Simulation summary

The (0 0 1) face of WMo2 (space group #69) (20.0 Å thin film) was studied in LDA (VWN) (remark: doubtful: it includes the strain energy of another functional's geometry), where its surface energy equals 3.28 J/m².

Within PBE0@PBE, the (0 0 1) face of CsReN2F2 (space group #15) (12.2 Å thin film) is found to have an electron affinity of 2.89 eV.

Within PBE+D3(BJ), Au replacing Pb in Ca3PbF8 (space group #123) (1 of 4 replaced) is found to have a net spin moment of the cell of 1 μB and a largest spin moment on one atom of 0.606 μB.

Within DFT-r2SCAN, a neutral vacant Te site (site 2 of 4) in Cd3SeTe2 (space group #156) (36-atom host supercell, chemical potentials taken from the elemental phases) (remark: doubtful: it includes the strain energy of another functional's geometry) is found to have a formation energy of 2.45 eV.

As measured, ZnTe (F-43m) has a band gap of 2.25 eV (sphalerite, at Γ). ZnTe (space group F-43m) was studied in HSE06@PBE, where its calculated widest gap near the Fermi level equals 2.168 eV and its calculated gap between filled and empty levels equals 2.168 eV.

Within DFT-r2SCAN, the (0001) face of hexagonal close-packed nickel (18.1 Å thin film) is found to have a magnetic moment of 0.72 μB per atom.

Within DFT-r2SCAN, a two-dimensional crystal of BiSbTe3 (space group #160) (2 ML) (remark: doubtful) is found to have an ionization energy of 4.83 eV.

rock-salt ZrN (space group Fm-3m) was studied in revPBE, where its density of states within about 0.2 eV of the Fermi level equals 0.334 states/eV per atom and its mean Fermi velocity equals 10.16 10⁵ m/s.

Within DFT-PBEsol, a neutral vacant Se site in hafnium silicon selenide (space group #59) (-1% biaxial strain in the (100) plane, 24-atom supercell) is found to have a largest shift of a host atom of 0.060 Å.

Measurements on the (111) surface of Au (Fm-3m) find a work function of 5.3 eV (single crystal, (111) face). The (1 1 1) face of fcc gold (7.1 Å thin film) was studied in DFT-PBEsol, where its work function equals 5.26 eV.

The (111) surface of VPt3 (space group Pm-3m) (6.7 Å film) was studied in DFT-PBE (remark: doubtful: it includes the strain energy of another functional's geometry), where its surface energy equals 1.89 J/m².

A neutral In self-interstitial in Sc2YInO6 (space group #146) (40-atom simulation cell) was studied in DFT-r2SCAN, where its net spin moment of the cell equals 1 μB and its largest spin moment on one atom equals 0.081 μB.

The (1 0 0) face of TiTaCo2Si2 (space group #31) (7.3 Å thin film) was studied in DFT-PBE, where its density of states within about 0.2 eV of the Fermi level equals 1.083 states/eV per atom.

Within DFT-PBEsol, Ru replacing Ir in ThIr3B2 (space group #191) (1 of 18 replaced) is found to have a substitution energy of 0.24 eV.

In experiments on BaFCl (P4/nmm), the volume is 23.25 Å³/atom (diffraction). Within PET-MAD-S 1.6 (machine-learned potential), matlockite-type BaFCl (space group #129) is found to have a volume of 23.5 Å³ per atom.

The (1 1 0) face of AlInN2 (space group #123) (6.6 Å thin film) was studied in DFT-PBEsol, where its ionization energy equals 3.72 eV.

Experiment gives H2CdO2 (Cm) a volume of 9.85 Å³/atom (diffraction). beta-H2CdO2 was studied in rev-vdW-DF2, where its volume equals 10.0 Å³ per atom.

A two-dimensional crystal of SbGaSe2Te (space group #12) (2 ML) was studied in PBE+D3(BJ), where its ionization energy equals 5.01 eV.

Within r2SCAN+SOC, a neutral vacant Si site (next to 5 Si, 3 Ta and 2 W) in TaW2Si6 (space group #12) (27-atom simulation cell) is found to have a density of states within about 0.4 eV of the Fermi level of 0.313 states/eV per atom.

Bi3SbTe6 (space group Cm) was studied in PBE+D3(BJ), where its lattice constant a equals 20.28 Å, its lattice constant b equals 4.356 Å, its lattice constant c equals 7.553 Å, its density equals 7.596 g/cm³, its mean distance to the nearest neighbour equals 3.069 Å and its β of the conventional cell equals 97.09 °.

Within DFT-PBEsol, the (1 1 0) face of L10 NiFe (10.5 Å thin film) is found to have a work function of 4.72 eV.

Within WC, the (11-20) face of InAlPAs (space group #160) (4.1 Å thin film) is found to have an electron affinity of 3.61 eV.

In2YAl3N6 (space group #8) was studied in DFT-PBEsol, where its volume equals 13.1 Å³ per atom.

FeCr2O4 (space group Fd-3m) was studied in DFT-PBE, where its largest spin moment on one atom equals 3.387 μB.

Within DFT-PBEsol, Pd2GeSi (space group Pmn21) is found to have a volume of 15.2 Å³ per atom.

The (1 0 0) face of FeB-type hafnium monosilicide (6.8 Å thin film) was studied in DFT-PBEsol, where its surface energy equals 2.67 J/m².

The (1 1 0) face of CsCl-type TiFe (16.5 Å thin film) was studied in EAM (force field), where its surface energy equals 1.79 J/m².

In experiments on NbC (NaCl type, Fm-3m), the band gap is 0 eV (a metal, no gap). Within AM05, niobium carbide (space group #187) is found to have a calculated band gap of 0.00 eV.

A neutral Ir vacancy (site 1 of 2) in WIr3O8 (space group Immm) (24-atom cell) was studied in DFT-PBE, where its density of states within about 0.4 eV of the Fermi level equals 0.585 states/eV per atom.

The (11-20) face of Ga2AlAs2Sb (space group #156) (4.1 Å thin film) was studied in DFT-PBEsol, where its electron affinity equals 3.76 eV.

Experiment gives WC (P-6m2) a mean surface energy of 2.8 J/m². Within MACE-MPA-0 (machine-learned potential), the (10-10) face of tungsten carbide (space group #194) (5.1 Å thin film) is found to have a surface energy of 2.94 J/m².

S substituting for Se in WMoSeTe3 (space group P3m1) (1 in 4) was studied in HSE06@PBE, where its calculated widest gap near the Fermi level equals 0.969 eV and its calculated gap between filled and empty levels equals 0.969 eV.